DFT results

Task: estimate the r2SCAN meta-GGA result for rhombohedral BTO.
Answer: bulk modulus 115 GPa
As measured, it has a bulk modulus of 124 GPa (rhombohedral perovskite, 175 K, high-pressure neutron powder diffraction).

Q: What does r²SCAN, harmonic give for alpha-cristobalite SiO2 (space group P41212)?
A: The lowest optical phonon at Γ (negative if imaginary) by r2SCAN is 48 cm⁻¹, the highest phonon at Γ without the LO shift by r2SCAN is 1199 cm⁻¹, the lowest phonon among the waves that double the cell (negative if imaginary) by r2SCAN is 40 cm⁻¹, the most imaginary phonon (negative, or 0 if there is none) by r2SCAN is 0 cm⁻¹, the top of the phonon spectrum by r2SCAN is 1246 cm⁻¹ and the mean phonon frequency by r2SCAN is 566 cm⁻¹.
Experiment gives it a highest zone-centre phonon of 1196 cm⁻¹ (powder, infrared spectroscopy).

Task: estimate the r²SCAN+rVV10 result for CdZnIn4Se4S4 (space group Pm).
Answer: volume 25 Å³ per atom

Q: What does r2SCAN meta-GGA give for Zr$_8$C$_7$ (zirconium carbide) (space group #225)?
A: The shear modulus is 153 GPa and the Young's modulus is 369 GPa.

Task: estimate the r²SCAN+U result for ZnW$_2$O$_6$ (zinc tungsten oxide) (space group #31).
Answer: largest atomic moment 0.41 μB, magnetisation 0.00 T and lead of parallel spins over the best other order -35 meV per magnetic atom

Task: estimate the r2SCAN meta-GGA result for TiGe2Si9N16 (space group Pm).
Answer: magnetic moment 0.0 μB per atom

Q: What does r2SCAN meta-GGA give for the (001) facet of LiRh$_2$O$_4$ (lithium rhodium oxide) (space group #14)?
A: The ionization energy is 5.0 eV.

Task: estimate the r2SCAN meta-GGA result for GaCl3 (space group Cmce).
Answer: electron effective mass 0.69 electron masses

Task: estimate the r2SCAN meta-GGA result for the (010) facet of B$_2$CS (space group #26).
Answer: surface energy 0.3 J/m²

Task: estimate the r²SCAN+U with 0 eV on Mn result for Mg2NiMnO4 (space group P4/mmm) (u: Mn 0).
Answer: overpotential of oxygen evolution 0.33 V, free energy of the step from OH to O 1.56 eV and free energy of adsorbed OH 0.37 eV

Q: What does HSE06 hybrid DFT give for SiSe (silicon monoselenide) (space group #14)?
A: The calculated least direct gap is 1.03 eV.

Task: estimate the HSE06 hybrid DFT result for LiNiAlBr$_6$ (lithium nickel aluminum bromide) (space group #2).
Answer: calculated least direct gap 3.73 eV and calculated band gap with spin-orbit coupling 3.12 eV

Q: What does derived from HSE06, and from the study of doping limits (r²SCAN+rVV10, against HSE06's band edges) give for KGaSb$_4$Si$_2$Se$_{12}$ (space group #112)?
A: The span between the two doping limits is 0.46 eV.

Q: What does r²SCAN+rVV10 give for the neutral N vacancy in Sr$_2$PaN$_3$ (strontium protactinium nitride) (space group #12)?
A: The change of the net moment by a vacancy is 0.00 μB.

Task: estimate the r²SCAN+rVV10 result for the (51-1) facet of Sn$_2$Nb$_2$O$_7$ (tin niobium oxide) (space group #15).
Answer: surface energy 0.8 J/m²

Task: estimate the r²SCAN+U+rVV10 result for the (11-2) surface of CuCrO4 (space group C2/c).
Answer: ionization energy 7.9 eV

Task: estimate the DFT-LDA result for Mo$_5$N$_6$ (molybdenum nitride) (space group #193).
Answer: shear modulus 237 GPa and Young's modulus 579 GPa

Task: estimate the r2SCAN meta-GGA result for the (100) facet of SmPtSb (samarium platinum antimonide) (space group #216).
Answer: work function 3.7 eV

Q: What does r2SCAN meta-GGA give for Zr$_2$Si$_3$S (space group #63)?
A: The density is 4.87 g/cm³, the energy above competing phases is 11 meV/atom, the cohesive energy is 5.72 eV/atom and the states at Fermi level is 0.20 per eV per atom.

Q: What does r2SCAN meta-GGA give for SnSiO4 (space group I41/amd)?
A: The bulk modulus is 225 GPa.

Q: What does r²SCAN+U give for WO$_3$ (tungsten(VI) oxide) (space group #197)?
A: The density is 7.21 g/cm³ and the energy above competing phases is -56 meV/atom.
Measurements on WO3 (P21/c) find a density of 7.16 g/cm³.

Task: estimate the RPA, on RPBE's structures result for the (010) facet of Re-Ir-Al compound ReIrAl$_3$ (space group #63) (sites: 2).
Answer: adsorption energy of CO in the RPA -0.42 eV

Task: estimate the HSE06+D3 result for the neutral S vacancy in Y$_4$Bi$_2$S$_9$ (yttrium bismuth sulfide) (space group #12).
Answer: change of the net moment by a vacancy 0.00 μB

Task: estimate the r²SCAN+rVV10 result for the (10-12) surface of wurtzite GaSb (space group P63mc) (remark: may be polar).
Answer: surface energy 0.8 J/m²